Crystal  Space group  Theory  Equilibrium volume V0 from ML force field relaxation only (no DFT relaxation) [Å³ per atom]  MLFF formation energy E_form of the MLFF-optimised structure without DFT re-optimisation [eV per atom]  ML-potential decomposition energy (negative if stable, structure relaxed by the potential and not by DFT) [meV/atom]  lab value
MgSiB  P-6m2, hexagonal  a learned potential, on a structure that the potential relaxed and DFT didn't  13.70  0.026  173  -
Mg3Ti5C2O4  P-3m1, trigonal  a learned potential, on a structure that the potential relaxed and DFT didn't  10.78  -1.977  79  -
Li2Al3  Fdd2  a learned potential, on a structure that the potential relaxed and DFT didn't  16.34  -0.034  130  -
K4MoO4Te2  P3m1  a learned potential, on a structure that the potential relaxed and DFT didn't  27.62  -1.714  62  -
Hf7Pt  Im-3m, cubic  a learned potential, on a structure that the potential relaxed and DFT didn't  20.56  -0.090  201  -
HfWC2  R-3m, rhombohedral  a learned potential, on a structure that the potential relaxed and DFT didn't  11.19  -0.534  116  -
LaMgBeSi  Cmmm, orthorhombic  a learned potential, on a structure that the potential relaxed and DFT didn't  20.73  -0.309  158  -
V3Os5B2  P4/mbm, tetragonal  a learned potential, on a structure that the potential relaxed and DFT didn't  12.31  -0.278  115  -
NH6Ga  P2_13, cubic  a learned potential, on a structure that the potential relaxed and DFT didn't  10.48  -0.125  56  -
Li3BaTcN4  I4_1/a, tetragonal  a learned potential, on a structure that the potential relaxed and DFT didn't  13.29  -0.604  42  -
Hf2AsS2  R-3m, rhombohedral  a learned potential, on a structure that the potential relaxed and DFT didn't  21.13  -1.493  59  -
Li3TlBi2  Cmce, orthorhombic  a learned potential, on a structure that the potential relaxed and DFT didn't  25.92  -0.347  96  -
ZrNi2P2  I4/mmm, tetragonal  a learned potential, on a structure that the potential relaxed and DFT didn't  12.82  -0.915  95  -
CsPtPb  P21/m  a learned potential, on a structure that the potential relaxed and DFT didn't  32.85  -0.233  -5  -
Sc2Mo4Ge3B6  R-3m, rhombohedral  a learned potential, on a structure that the potential relaxed and DFT didn't  12.05  -0.491  115  -
Rb6Lu5ScF24  Amm2, orthorhombic  a learned potential, on a structure that the potential relaxed and DFT didn't  19.37  -3.925  48  -
Hf2SeS2  C2/c, monoclinic  a learned potential, on a structure that the potential relaxed and DFT didn't  21.17  -1.580  132  -
OsBeSi  Pnma  a learned potential, on a structure that the potential relaxed and DFT didn't  11.29  -0.425  56  -
W2ReOs4SiB2  P4/mbm, tetragonal  a learned potential, on a structure that the potential relaxed and DFT didn't  12.41  -0.202  35  -
Na3Li2LuSi2O8  Pbcm, orthorhombic  a learned potential, on a structure that the potential relaxed and DFT didn't  11.36  -2.795  103  -
NaH3SO5  Cc  a learned potential, on a structure that the potential relaxed and DFT didn't  10.51  -1.545  -5  volume 10.83 Å³/atom (diffraction), formation enthalpy -339.2 kcal/mol, or -1.471 eV/atom (monoclinic)
Sc5ZrPt3Ag  P4mm, tetragonal  a learned potential, on a structure that the potential relaxed and DFT didn't  19.19  -0.765  116  -
Zr3Ti2Si3B  P63/mcm  a learned potential, on a structure that the potential relaxed and DFT didn't  15.87  -0.851  62  -
SrS3O10  P1, triclinic  a learned potential, on a structure that the potential relaxed and DFT didn't  15.02  -1.811  27  -